tetragonal AlCaLa<sub>2</sub> (No. 99) by MACE-MPA-0 (machine-learned potential) → G<sub>Hill</sub> 19.36 GPa, aggregate Young's modulus Y (VRH) 47.42 GPa, elastic stiffness coefficient c<sub>11</sub> 51.96 GPa, elastic stiffness coefficient c<sub>12</sub> 9.68 GPa, elastic stiffness coefficient c<sub>13</sub> 23.88 GPa, elastic stiffness coefficient c<sub>33</sub> 39.44 GPa
orthorhombic SiTe<sub>2</sub> (No. 72), under 6 GPa pressure by HSE06+D3(BJ) (remark: without LO-TO splitting) → maximum zone-center phonon frequency (no LO-TO splitting) 421 cm-1
tetragonal ordered Zr<sub>2</sub>Si<sub>0.5</sub>Sn<sub>0.5</sub> (No. 97) by PBEsol → softest optical mode frequency at q = 0 (negative if unstable) 107.6 cm-1, e-ph resistivity at 300 K (I ∥ ab) 36.31 μΩ cm, ρ<sub>c</sub> (phonon-limited, 300 K) 17.17 μΩ cm, electron-phonon interaction constant lambda 0.226, mean free path of electrons at 300 K 8.185 nm
K3ClBr2 (P-3m1) by HSE06 → computed band-gap energy 5.6 eV
tetragonal AlZn<sub>2</sub>AgS<sub>4</sub> (No. 121) by r²SCAN+D4 → average high-frequency dielectric constant 5.418, zero-frequency electronic refractive index (directional average) 2.328, optical anisotropy Δn (n<sub>e</sub> − n<sub>o</sub>) -0.032
monoclinic Ga<sub>3</sub>P<sub>2</sub>Sb (No. 8) by r2SCAN → softest optical mode frequency at q = 0 (negative if unstable) 52.26 cm-1
rhombohedral AlBNAs (No. 160), -1% isotropic strain within the (11-20) plane by PBEsol → strain energy E<sub>s</sub> 2.991 meV/atom, mean biaxial stress (tension positive) -3.827 GPa
rhombohedral Ca<sub>2</sub>BaSeO<sub>6</sub> (No. 148), +2% isotropic strain within the (0001) plane by PBE0 → computed direct band gap 5.521 eV, strain energy E<sub>s</sub> 8.217 meV/atom, mean biaxial stress (tension positive) 4.475 GPa
CaRu2GeAs (I4mm), +0.5% biaxial strain in the (100) plane by r2SCAN → mean atomic volume 18 Å³/atom
tetragonal MgCaSbH (No. 129) by PBEsol → G<sub>Hill</sub> 28.68 GPa, aggregate Young's modulus Y (VRH) 70.27 GPa, elastic stiffness coefficient c<sub>11</sub> 92.25 GPa, elastic stiffness coefficient c<sub>12</sub> 18.21 GPa, elastic stiffness coefficient c<sub>13</sub> 25.01 GPa, elastic stiffness coefficient c<sub>33</sub> 65.39 GPa
NiSi2 (Fm-3m), -1.5% biaxial strain in the (110) plane by PBEsol → mean atomic volume 13 Å³/atom; vs experimental value: unstrained NiSi2 (Fm-3m): volume = 13.17 Å³/atom (diffraction)
CdSnO3 (P21/m), -1.5% uniaxial strain along [010] by MACE-MPA-0 (machine-learned potential) → strain energy E<sub>s</sub> 1.606 meV/atom, σ (uniaxial, tension positive) -2.229 GPa
rhombohedral Ga<sub>2</sub>AlLaO<sub>6</sub> (No. 148) by AM05 → E<sub>form</sub> -2.6 eV/atom
monoclinic BSiGeP (No. 9) by MS-PBEl → mean atomic volume 16 Å³/atom
rhombohedral ordered InP<sub>0.125</sub>As<sub>0.875</sub> (No. 160) by PET-OMat-S (machine-learned potential) → mean atomic volume 29 Å³/atom
tetragonal InPdHf<sub>2</sub> (No. 123) by PBEsol → elastic stiffness coefficient c<sub>13</sub> 110.5 GPa, elastic stiffness coefficient c<sub>33</sub> 182.7 GPa, elastic stiffness coefficient c<sub>44</sub> 72.66 GPa, isotropically averaged Drude plasma energy 4.544 eV, ħω_p,ab 4.496 eV, unscreened plasma frequency along c 4.638 eV
orthorhombic ordered TlOCl<sub>0.5</sub>I<sub>0.5</sub> (No. 25) by LDA → mean atomic volume 23 Å³/atom
tetragonal K<sub>2</sub>PF<sub>5</sub> (No. 107) by SevenNet-l3i5 (machine-learned potential) → E<sub>form</sub> -2.6 eV/atom
rhombohedral ordered AlP<sub>0.25</sub>As<sub>0.25</sub>Sb<sub>0.5</sub> (No. 160) by HSE06 → computed band-gap energy 1.2 eV
Ca4La3YZn4 (Cm) by PBEsol (remark: doubtful: it relaxed to a cell whose proportions differ from the given one's by over 8%) → electronic density of states near the Fermi level (within about 0.4 eV) 0.974 states/eV per atom, G<sub>Hill</sub> 21.86 GPa, aggregate Young's modulus Y (VRH) 53.80 GPa, highest Γ-point phonon frequency of the simulation cell 194.9 cm-1, ΔH<sub>mix</sub> relative to CaLaZn (I4mm) and CaYZn (I4mm) 5.236 meV/atom, Poisson's ratio from the Hill-averaged bulk and shear moduli 0.231
cubic AuYBa<sub>2</sub>O<sub>6</sub> (No. 225) by HSE06 (remark: doubtful) → average electron effective mass 0.47 m_0
rhombohedral Mg<sub>4</sub>Se<sub>7</sub>O (No. 146) by PBE0-1/3 → computed band-gap energy 3.4 eV
trigonal PbAuAs (No. 156) by HSE12s → softest optical mode frequency at q = 0 (negative if unstable) 41.48 cm-1
trigonal CaSr<sub>2</sub>Se<sub>3</sub> (No. 164) by r2SCAN → elastic stiffness coefficient c<sub>13</sub> 30.50 GPa, elastic stiffness coefficient c<sub>33</sub> 80.64 GPa, elastic stiffness coefficient c<sub>44</sub> 38.41 GPa, Poisson's ratio from the Hill-averaged bulk and shear moduli 0.226, longitudinal sound speed in the polycrystalline material 4.567 km s⁻¹, isotropic aggregate V<sub>S</sub> 2.716 km s⁻¹